We ran r²SCAN with spin-orbit coupling, by independent particles and with the shift to HSE06's gap on Al2SiTe [I-42d, no. 122] (gap: HSE06, wavelength: 1550, thickness: 500) and found that its polarization anisotropy of the absorption onset with spin-orbit coupling is 0.06 eV, its optical absorption coefficient at 1550 nm including spin-orbit coupling is 0 per μm, its upper limit of solar power conversion efficiency (PCE) for a 500 nm film with SOC included is 7.5 % and its independent-particle electronic dielectric constant ε∞ with SOC is 9.40. When thorium oxytelluride (ThOTe) [P4/nmm, no. 129] is calculated with HSE, the electronic contribution to the dielectric constant is 7.48, the lowest Γ-point optical vibrational wavenumber is 70 cm^-1 and the top of the phonon spectrum at Γ with the LO–TO correction applied is 565 cm^-1. When Sr5Rh2 [C2/c] is calculated with r²SCAN, the enthalpy of formation is -0.20 eV atom⁻¹. Experimentally, AgTlSe (Pnma) has a volume of 25.11 Å³/atom (diffraction). When AgTlSe [Pnma, no. 62] is calculated with HSE06+D3, the average volume per atom is 23.2 Å^3/atom. When ZnCuZr4 [P4/mcc, no. 124] is calculated with r²SCAN, the enthalpy of formation is -0.15 eV atom⁻¹. We ran r²SCAN on SrLaO2Br [Cmcm] and found that its theoretical band-gap energy is 3.59 eV. As measured, YAlO3 (Pnma) has a density of 5.37 g/cm³ (298 K, Ce-activated). We ran r²SCAN+U on orthorhombic yttrium orthoaluminate and found that its density ρ is 5.35 g/cc and its formation energy with respect to competing phases is -2 meV per atom. We ran GGA-PBEsol on Nb3InN4 [Pm-3m, no. 221] (wavelength: 800, thickness: 10) and found that its yellowness (b*) is 36, its C* (CIE L*C*h) is 36, its integrated solar absorptance A_sol of an optically flat surface is 21 %, its luminous transmittance in daylight (10 nm film) is 57 %, its width of the spectral range with hyperbolic behavior is 0.00 eV and its reflectance contrast between polarisations at 800 nm is 0 points. We ran r²SCAN+rVV10 on ordered CdSe0.5S0.5 [I-42d, no. 122] and found that its rigidity modulus is 15 GPa and its E-modulus is 42 GPa. We ran r²SCAN on Sr6CaSnB6O18(11-20) surface [R-3, no. 148] and found that its IP is 4.01 eV. We ran r²SCAN on Gd3SbO3 [C2/m] and found that its magnetization M is 0.00 μ_B/atom. When BiScS3 [P21/m] is calculated with r²SCAN+D4, the density ρ is 4.82 g/cc and the formation energy with respect to competing phases is 58 meV per atom. When Ni2CuSeO6 [P1, no. 1] is calculated with r²SCAN+U, the highest magnetic moment on any atom is 1.67 Bohr magnetons, the magnetization is 0.00 T and the energy gain of the FM state over the most stable alternative spin configuration is -21 meV per magnetic atom. As measured, In2O5P (P-1) has a volume of 12.28 Å³/atom (diffraction). We ran r²SCAN+rVV10 on In2O5P [P-1, no. 2] and found that its average volume per atom is 12.3 Å^3/atom. We ran DD-RSH-CAM with spin-orbit coupling on Al6Ge5 [R-3c, no. 167] and found that its theoretical DD-RSH-CAM minimum direct gap minus fundamental gap is 0.31 eV. When Ca2MoO4 [Pbca] is calculated with HSE, the enthalpy of formation is -2.57 eV atom⁻¹.